Computed values

At the r2SCAN level, BeGa2O4 (Pnma, No. 62) shows a ρ of 5.59 g/cm³, a formation energy ΔEcp relative to the most competing phases of 7 meV atom⁻¹ and an atomisation energy per atom of 5.31 eV/atom.
According to Boltzmann equation in r2SCAN, rutile germanium(IV) oxide (temperature: 300, grain: 20) has an average lattice thermal conductivity at 300 K from the Boltzmann transport equation with r2SCAN of 46.74 W/(m·K), a lowest directional κL at 300 K (r2SCAN, phonon BTE) of 38.99 W/(m·K), a ratio of largest to smallest principal lattice thermal conductivity at 300 K from the phonon Boltzmann equation at the r²SCAN level of 1.60, a r2SCAN Boltzmann-equation mean phonon linewidth relative to frequency at 300 K of 0.86 %, a fractional contribution of intermode tunnelling to κph at T = 300 K from the phonon Boltzmann equation in r2SCAN of 0.56 % and an average lattice thermal conductivity at 300 K for a grain size of 20 nm (r2SCAN) of 14.4 W/(m·K). When GeO2 (P42/mnm) is measured, the thermal conductivity is 52.9 W/(m K) (film, 1100 nm, along c, 300 K, time-domain thermoreflectance).
According to HSE06, TlHg3Cd3SnSb3Se12 (R3, No. 146) has a theoretical electronic band gap of 2.34 eV.
At the r2SCAN+rVV10 level, Rb4Pd (P-3m1, No. 164) shows a charge-current spin polarization Pj (majority spin positive) of 0.00 %, a Fermi velocity (RMS average) of 6.16 10⁵ m/s, a lowest plasma frequency ωp along any direction of 1.40 eV, a ρ0λ of 30.0 10⁻¹⁶ Ω m², a (ρλ)_min (best transport axis) of 21.4 10⁻¹⁶ Ω m² and a ρλ along the worst axis of 147.5 10⁻¹⁶ Ω m².